DFT results

MgSiO3 post-perovskite (space group Cmcm), at 3 GPa; LC-ωPBE; calculated Eg (direct) 13.37 eV; 50th-percentile optical transition energy 22.23 eV; vs expt.: MgSiO3 (enstatite, Pbca) at ambient pressure: band gap 8.8 eV (300 K, normal-incidence specular reflectance)
ScHgIn2 (space group P4/mmm); optPBE-vdW; average volume per atom 23.0 A^3/atom
K₂SiS₃ (space group C2/m); DFT-PBEsol; directional harmonic mean hole mass ⟨1/mh*⟩⁻¹ 1.901 mₑ
AlSe (space group Pnnm); G0W0+BSE; 50th-percentile optical transition energy 5.213 eV
Sr₂CdO₂I₂ (space group C2/m); DSH; calculated Eg (direct) 5.382 eV
In₃Al₂Sb₃As₂ (space group Cm), at 2 GPa; DFT-HSE06; calculated bandgap 1.01 eV
Mg₂Cd₅STe₆ (space group Cm); DFT-r2SCAN; calculated Eg (direct) 1.395 eV
In3AlP4 (space group R-3m), -1.5% uniaxial strain along [0001]; OFR2; calculated bandgap 0.00 eV; vs expt.: In3AlP4 (alloy, P63mc): band gap 2.05 eV (nanostructure, 300 K, cathodoluminescence)
Ga₃B₃As₄Sb₂ (space group P3m1); DFT-PBEsol; E_f 0.16 eV per atom
Ca2Ni3CuGaSi (space group P3m1); DFT-r2SCAN; K0 78 GPa
ScNi₂TaO₆ (space group R3); DFT-PBEsol; average volume per atom 10.5 A^3/atom
Al₆NP₄As (space group P3m1); DFT-HSE06; calculated Eg (direct) 1.059 eV; 50th-percentile optical transition energy 5.980 eV